Within r2SCAN, Ta4Hf8Sc4C15 in P2/m, no. 10 is found to have an E_form of -0.94 eV/atom.

Li2VS2 in P-3m1 was studied in r2SCAN+rVV10, where its largest local moment equals 2.42 μ_B, its magnetisation μ_0M equals 0.00 T and its min(E_non-FM) − E_FM equals -38 meV per magnetic atom.

Within r2SCAN, Ga2Zn3IrNi6 (001) in P1, no. 1 is found to have a r2SCAN-calculated energy of nondissociative adsorption of CH4 of -0.06 eV.

Ag2Mo6Ta6Mg4C9 in C2/m, no. 12 was studied in r2SCAN-L, where its magnetisation μ_0M equals 0.00 T and its abs((N_↑ − N_↓)/(N_↑ + N_↓)) at E_F equals 0.00 %.

Br on Se's site in Ge4Se3S in Pmn21 was studied in derived from HSE06, and from the study of a defect (r2SCAN, against HSE06's band edges), where its ionised-donor formation energy ΔE_f at the CB minimum equals 1.70 eV.

Within HSE06, Al2SrSi3S10 in P4/mcc, no. 124 is found to have a calculated electronic band gap of 3.89 eV.

Within r2SCAN, PdMn2 in I4/mmm, no. 139 is found to have an E_form of -0.34 eV/atom.

NbLi2F6 (10-11) in P-31m, no. 162 was studied in r2SCAN, where its γ_surf equals 0.36 J/m^2.

Hg2Be3Si5As10 (120) in I-4, no. 82 was studied in r2SCAN+rVV10, where its γ_surf equals 1.01 J/m^2.

Within RPBE, NbHfO4 (011) in P2_12_12, no. 18 (slab: large) is found to have an adsorption energy of atomic hydrogen at the GGA-RPBE level of -0.08 eV, an adsorption energy of atomic nitrogen at the GGA-RPBE level of 0.07 eV and a difference in energy of adsorption (H minus N) at the GGA-RPBE level of -0.15 eV.

TiNbO7P in Pc, no. 7 was studied in r2SCAN, where its electron self-trapping energy equals 0.16 eV and its energy of the self-trapped electron level below the conduction band edge equals 0.99 eV.

WTaCsO6 in P4_122, no. 91 was studied in r2SCAN, where its calculated density equals 7.03 g/cc, its formation energy with respect to competing phases equals -40 meV atom⁻¹ and its cohesion energy equals 6.47 eV/atom.

Within r2SCAN, VNb2O3 in P4/mmm, no. 123 is found to have a K_0 of 234 GPa.

V4Si9 in C222, no. 21 was studied in r2SCAN, where its calculated density equals 4.51 g/cc, its formation energy with respect to competing phases equals 82 meV atom⁻¹, its cohesion energy equals 5.02 eV/atom and its total DOS at the Fermi energy equals 0.53 per eV per atom.

cubic SrSnO3 in Pm-3m was studied in r2SCAN, where its atomic volume equals 13.4 Å^3/atom. In the lab, SrSnO3 (Pnma) shows a volume of 13.13 Å³/atom (diffraction).

Within r2SCAN, Ni4V5NbSi2 in Imma, no. 74 is found to have a K_0 of 185 GPa.

Within r2SCAN, NiCo2Si6 in P-3m1, no. 164 is found to have a K_0 of 192 GPa.

Within r2SCAN+rVV10, P15S2 in Pc, no. 7 is found to have an E_form of -0.01 eV/atom.

Within LDA against the same mixture relaxed again, CrRe3N2 in Amm2 (compare: mixture) is found to have a ΔE_LDA vs. competing-phase mixture of -60 meV atom⁻¹.

Within HSE06, TlNbO3 in Amm2 is found to have a calculated electronic band gap of 2.09 eV.

Within PBEsol, PtGe3O8 (100) in C2/m, no. 12 (remark: may be polar) is found to have a γ_surf of 1.36 J/m^2.

Within r2SCAN, HfGeO4 in I4_1/amd, no. 141 is found to have a rigidity modulus of 96 GPa and an E of 251 GPa.

PdMnTeO6 in P312, no. 149 was studied in r2SCAN+U, where its atomic volume equals 11.3 Å^3/atom.

Within HSE06+D3, Ga2TeS in Pmma is found to have an atomic volume of 24.9 Å^3/atom.

Within r2SCAN+rVV10, BAs in R3m is found to have an E_form of -0.11 eV/atom.

Within r2SCAN, Bi2Pb2Ca in R-3m, no. 166 is found to have a calculated electronic band gap of 0.00 eV.

Within r2SCAN, CuW5C4 in P-6m2, no. 187 is found to have an atomic volume of 11.3 Å^3/atom.

Within r2SCAN, CoFe6Mn (100) in P4/mmm, no. 123 is found to have a γ_surf of 2.44 J/m^2.

Within r2SCAN+rVV10, Bi3NaO3SICl in P2_1/m, no. 11 is found to have an E_form of -1.30 eV/atom.

Within r2SCAN, NbBaF7 (111) in Pa-3, no. 205 is found to have a γ_surf of 0.43 J/m^2.

OsSc2 (102) in Pnma, no. 62 was studied in r2SCAN, where its γ_surf equals 1.37 J/m^2.

Within r2SCANh, NiTeO3 in P63 is found to have a calculated electronic band gap of 4.20 eV.